Benchmark for C16H16 (P-4n2)

Volume
- calculated, r²SCAN+rVV10: 8.17 Å³/atom
- lab: 8.45 Å³/atom (15 K, diffraction)
- lab: 8.47 Å³/atom (35 K, diffraction)
- lab: 8.43 Å³/atom (35 K, diffraction)